Computed values

* In3NP2 (Pm, no. 6), -0.8% biaxial strain in the (001) plane: PET-OMat-S (machine-learned potential) volume per atom 22.2 Å3/atom
* Ge7Si5 (Cm): GFN1-xTB (tight binding) volume per atom 23.3 Å3/atom
* Ga2AlAs3 (P-4m2, no. 115): PET-MAD-S 1.6 (machine-learned potential) volume per atom 22.9 Å3/atom
* HfWO4 (Pc, no. 7), -0.75% biaxial strain in the (100) plane: DFT (PBE) volume per atom 11.6 Å3/atom
* AgAlS2 (silver aluminium sulfide) (P3m1, no. 156), +1% uniaxial strain along [1-100]: r2SCAN meta-GGA volume per atom 18.4 Å3/atom; vs experiment: unstrained AgAlS2 (P3m1): volume = 18.14 Å³/atom (diffraction)
* CuAl2CGe (P3m1, no. 156): PET-OMAD-S (machine-learned potential) volume per atom 14.5 Å3/atom
* delafossite copper scandium oxide (R-3m, no. 166), at 6 GPa: SevenNet-0 (machine-learned potential) volume per atom 12.4 Å3/atom; vs experiment: CuScO2 (R-3m) at ambient pressure: volume = 12.75 Å³/atom (diffraction)
* trigonal barium disilicide: PET-OMat-S (machine-learned potential) volume per atom 25.7 Å3/atom; vs experiment: volume = 25.20 Å³/atom (diffraction)
* hexagonal barium zirconium selenide, at 2 GPa: MACE-MPA-0 (machine-learned potential) volume per atom 28.0 Å3/atom
* CdZn3Te4 (Amm2, no. 38), +1.6% uniaxial strain along [001]: PET-MAD-S 1.6 (machine-learned potential) volume per atom 30.2 Å3/atom
* In2Ga5As7 (R3m, no. 160), +1% biaxial strain in the (0001) plane: GFN1-xTB (tight binding) volume per atom 24.8 Å3/atom
* half-Heusler ScAuSn, +1.5% uniaxial strain along [001]: DFT (PBEsol) volume per atom 22.3 Å3/atom; vs experiment: unstrained ScAuSn (F-43m): volume = 22.04 Å³/atom (diffraction)
* PrTiO2S (P4/mmm): DFT (PBE) (remark: not the ground state) volume per atom 15.2 Å3/atom
* La2PbSnO6 (R-3), +1.2% uniaxial strain along [11-20]: MACE-MPA-0 (machine-learned potential) volume per atom 16.8 Å3/atom
* cubic cesium germanium tribromide (Pm-3m, no. 221): MACE-MPA-0 (machine-learned potential) volume per atom 35.7 Å3/atom
* InGaNSb (Cm): r2SCAN+rVV10 volume per atom 20.6 Å3/atom
* Pb2FeNbO6 (Fm-3m, no. 225), no spin: DFT (PBE) volume per atom 12.4 Å3/atom
* LiAuSb (P4/nmm, no. 129): DFT-LDA volume per atom 21.1 Å3/atom
* ω-hafnium: DFT (PBE) volume per atom 22.2 Å3/atom; vs experiment: Hf (P63/mmc): volume = 22.35 Å³/atom (diffraction)
* TiCoCu (Imma): DFT (PBEsol) volume per atom 12.3 Å3/atom
* HfZr2TiO8 (Pm, no. 6), -0.5% biaxial strain in the (010) plane: MACE-MPA-0 (machine-learned potential) volume per atom 11.7 Å3/atom
* YAl2N3 (Immm, no. 71): DFT (PBE) volume per atom 10.8 Å3/atom
* ZnSn3O4 (P4mm, no. 99): DFT-LDA volume per atom 16.4 Å3/atom
* La2TiGaS6 (Fm-3m): DFT (PBEsol) volume per atom 20.4 Å3/atom